Formula  Symmetry  System  Theory  Remark  Result  experiment
LiTcO<sub>4</sub> (lithium pertechnetate)  Cmcm  in the LiMnO<sub>4</sub> lattice  r2SCANh  -  calculated E<sub>g</sub>^dir 4.247 eV; optical transition energy (median) 7.911 eV  -
Na<sub>5</sub>H<sub>4</sub>F  R-3m  +1% (0001) biaxial strain, out-of-plane dimension fixed  vdW-DF  -  calculated E<sub>g</sub>^dir 4.587 eV  -
CaSe<sub>2</sub>  Pnnm  -  CAM-B3LYP  -  calculated E<sub>g</sub>^dir 5.466 eV  -
SrLaAgSe3  C2/m  +0.75% biaxial strain in the (010) plane  HSE06  -  calculated E<sub>g</sub>^dir 1.760 eV; strain energy per atom 0.954 meV per atom; mean in-plane stress (negative in compression) 0.624 GPa  -
ordered In<sub>0.6</sub>Ga<sub>0.4</sub>P<sub>0.4</sub>As<sub>0.6</sub>  Imm2  (010) plane strained biaxially by -1.2%  HSE06  -  calculated E<sub>g</sub>^dir 1.033 eV; strain energy per atom 3.444 meV per atom; mean in-plane stress (negative in compression) -2.003 GPa  -
Ag2CO3  P21/m  +1.5% uniaxial strain along [100]  DD-r2SCANH  -  calculated E<sub>g</sub>^dir 3.320 eV  -
Hg3ZnBeTe5  #6  -  GW (G₀W₀@r2SCAN)  -  calculated E<sub>g</sub>^dir 0.746 eV  -
C<sub>8</sub>H<sub>6</sub>Cl<sub>2</sub>N<sub>2</sub>  Pca2<sub>1</sub>  -  HSE06+D3  -  calculated E<sub>g</sub>^dir 4.262 eV; directionally averaged hole effective mass (harmonic mean) 1.796 m₀  optical gap 3.8 eV (single crystal, along b, 294 K, polarized transmittance)
CO<sub>2</sub> (carbon dioxide)  Cc  -  DD-PBE0  -  calculated E<sub>g</sub>^dir 11.36 eV  -
NaCaSbCl<sub>6</sub>  P312  -  DD-RSH-CAM  -  calculated E<sub>g</sub>^dir 5.351 eV  -
C<sub>7</sub>H<sub>4</sub>BrNO  P2<sub>1</sub>  -  rVV10  -  calculated E<sub>g</sub>^dir 2.486 eV  -
Lu<sub>6</sub>TeO<sub>12</sub>  R-3  in the Sc<sub>6</sub>TeO<sub>12</sub> lattice  SOGGA11  -  calculated E<sub>g</sub>^dir 3.406 eV  -
In<sub>5</sub>AlP<sub>4</sub>As<sub>2</sub>  P3m1  (11-20) plane strained biaxially by +3%  r²SCAN  -  calculated E<sub>g</sub>^dir 0.244 eV  -
C38H40Cl6N6O2S2  P-1  -  DD-r2SCANH  -  calculated E<sub>g</sub>^dir 1.275 eV  -
C<sub>2</sub>Br<sub>6</sub>Zn  P2<sub>1</sub>/c  under 2 GPa  r2SCAN+rVV10  -  calculated E<sub>g</sub>^dir 2.706 eV  -
HgCN<sub>2</sub> (mercury(II) cyanamide)  P2<sub>1</sub>/c  (001) plane strained biaxially by -1%  LDA  -  calculated E<sub>g</sub>^dir 2.130 eV  -
CoRh<sub>3</sub>As<sub>4</sub>S<sub>4</sub>  R3  -  LC-ωPBE  -  calculated E<sub>g</sub>^dir 6.630 eV  -
LiZnCdGaSe<sub>4</sub>  I-4  -  HSE06  -  calculated E<sub>g</sub>^dir 2.521 eV; directionally averaged hole effective mass (harmonic mean) 0.384 m₀  -
ordered Ba<sub>0.5</sub>Sr<sub>0.5</sub>LiSb  P-3m1  -  HSE06  -  calculated E<sub>g</sub>^dir 1.563 eV  -
ordered AlCl0.5Br2.5  Pm  -  GW (G₀W₀@r2SCAN)  doubtful: differences from other cells or methods may come from unequal k-meshes, smearings or other settings  calculated E<sub>g</sub>^dir 7.217 eV  -
Sr<sub>2</sub>AuO<sub>2</sub>I  R-3m  in the Ba<sub>2</sub>AuO<sub>2</sub>I lattice  HSE06  -  calculated E<sub>g</sub>^dir 3.702 eV  -
HfTi<sub>2</sub>SnS<sub>8</sub>  P3m1  -  HSE06+D3  -  calculated E<sub>g</sub>^dir 1.337 eV; directionally averaged hole effective mass (harmonic mean) 0.293 m₀  -
C<sub>20</sub>H<sub>16</sub>Br<sub>2</sub>  P-1  +1.5% (001) biaxial strain, out-of-plane dimension fixed  HISS  -  calculated E<sub>g</sub>^dir 4.696 eV  -
C<sub>10</sub>H<sub>2</sub>F<sub>4</sub>O<sub>2</sub>S  P-1  under 1 GPa  HSE06+D3(BJ)  -  calculated E<sub>g</sub>^dir 4.383 eV  -